Calculated properties

3R-WS2 / r2SCAN+D3(BJ)-ATM / atomic volume 18.2 Å³/atom; vs experiment: volume 17.74 Å³/atom (diffraction)
LaPt2GeSi(100) (P4/nmm, tetragonal), slab thickness = 8.7 Å / DFT-PBE / density of states within about 0.2 eV of the Fermi energy 0.371 states/eV per atom
Ta2O5 (Cmmm, orthorhombic), Zr atom occupying a Ta lattice site, with 12.5% zirconium / PW91 / calculated largest gap near EF 2.318 eV / calculated gap between the highest occupied and lowest unoccupied levels 0.000 eV; vs experiment: Ta2O5 (phase not stated): band gap 4.0 eV (n-type)
ordered TiCl1.5Br1.5, Pb atom occupying a Ti lattice site in a sheet, on 1 of 8 sublattice sites / DFT-PBE / total spin moment per cell 6 Bohr magnetons / maximum spin magnetic moment on a single atom 0.786 Bohr magnetons
RbNaTiF6(110) (F-43m, cubic), slab thickness = 9.0 Å / hybrid DFT (HSE06) / IP 9.97 eV
Al2O3 (R-3), (11-20) surface, 7.2 Å film / DFT-PBEsol / γ_surf 1.87 J/m2; vs experiment: Al2O3 (phase not stated): mean surface energy 0.9 J/m²
InGaTe2 (R-3m), Sn substituting for Ga, 1 in 7 / PET-MAD-S 1.6 (machine-learned potential) / energy of substitution 0.07 eV
Hf2PS2Cl (Pm, monoclinic), ultrathin sheet, 2-layer / rev-vdW-DF2 (remark: doubtful) / IP 5.58 eV
TiGeSi2N4O2 (P1, triclinic) / DFT-PBEsol / E_f -1.49 eV/atom
Ge3Si4 (Cm, monoclinic), P atom occupying a Si lattice site (site 3 of 8), with 6.25% phosphorus / DFT-PBE / calculated largest gap near EF 0.438 eV / calculated gap between the highest occupied and lowest unoccupied levels 0.000 eV
In2S3 (R-3c), Hg substituting for In, 1 in 12 / DFT (LDA) / lattice parameter a 6.525 Å / c lattice constant 17.52 Å / mean distance between the dopant and its 6 nearest neighbours 2.663 Å / ΔV_atom/V_atom 0.276 %
Ca4F6BrCl (Pm) / DFT (r2SCAN) (remark: doubtful) / orientationally averaged effective hole mass (harmonic average) 1.488 m₀
LiHg3, (0001) film, about 7 Å thick / DFT-PBEsol (remark: doubtful) / density of states within about 0.2 eV of the Fermi energy 0.438 states/eV per atom
ordered InSe0.75S0.25 (P3m1, trigonal), Hg atom occupying an In lattice site (site 3 of 4), on 1 of 16 sublattice sites / PBEsol+D3(BJ) / calculated gap between the highest occupied and lowest unoccupied levels 0.000 eV
InAlPSb (P3m1, trigonal), neutral Sb-on-Al antisite defect, vs. pure elements, 36 atoms/cell / DFT-PBEsol (remark: doubtful) / formation energy 1.92 eV
CoAl7(110) (P2/m, monoclinic), slab thickness = 9.6 Å / DFT (LDA) (remark: doubtful) / density of states within about 0.2 eV of the Fermi energy 0.447 states/eV per atom